Computed values

Crystal & Space group & Case & observed & Functional & Result \\
\hline
YO & Fm-3m & - & a = 4.878 Å (powder, XRD refinement) & PBE & length of lattice vector a 4.822 Å; ρ 6.216 g cm⁻³; average distance from each atom to its closest neighbor 2.411 Å; shortest interatomic contact 2.411 Å \\
Cu2InGaSe4 & I-4 & - & - & PBEsol & length of lattice vector a 5.662 Å; c-axis lattice parameter 11.33 Å \\
WTi$_2$Si$_6$ & C222 & - & - & PBEsol & length of lattice vector a 4.674 Å; unit-cell edge length b 8.086 Å; c-axis lattice parameter 6.471 Å \\
KMo3S3 & P63/m & W substituting for Mo, 1 in 12 & - & PBEsol & length of lattice vector a 8.746 Å; c-axis lattice parameter 4.401 Å; mean distance between the dopant and its 10 nearest neighbours 2.606 Å; lattice volume change on a per-atom basis 0.113 % \\
AlNaSi & Cmme & arsenic at the silicon position (As$_{Si}$), -1% biaxial strain in the (110) plane, 1/8 doping & - & PBE & length of lattice vector a 5.787 Å; unit-cell edge length b 5.952 Å; c-axis lattice parameter 7.275 Å; mean distance between the dopant and its 4 nearest neighbours 2.639 Å; lattice volume change on a per-atom basis 0.951 % \\
GaBP$_2$ & R3m & lead at the gallium position (Pb$_{Ga}$), site fraction 1/7 & - & LDA & length of lattice vector a 3.498 Å; c-axis lattice parameter 17.78 Å; mean distance between the dopant and its 4 nearest neighbours 2.484 Å; lattice volume change on a per-atom basis 2.386 % \\
HfSnS4 & I41/a & - & - & PBE & length of lattice vector a 6.196 Å; c-axis lattice parameter 13.25 Å; ρ 5.557 g cm⁻³; average distance from each atom to its closest neighbor 2.495 Å; shortest interatomic contact 2.476 Å \\
FeAs$_2$ & Pnnm & - & a = 5.301, b = 5.986, c = 2.882 Å (diffraction, on the paper's own axes), density 7.4 g/cm³ (loellingite) & r2SCAN & length of lattice vector a 5.250 Å; unit-cell edge length b 5.966 Å; c-axis lattice parameter 2.873 Å; ρ 7.592 g cm⁻³; average distance from each atom to its closest neighbor 2.360 Å; shortest interatomic contact 2.360 Å \\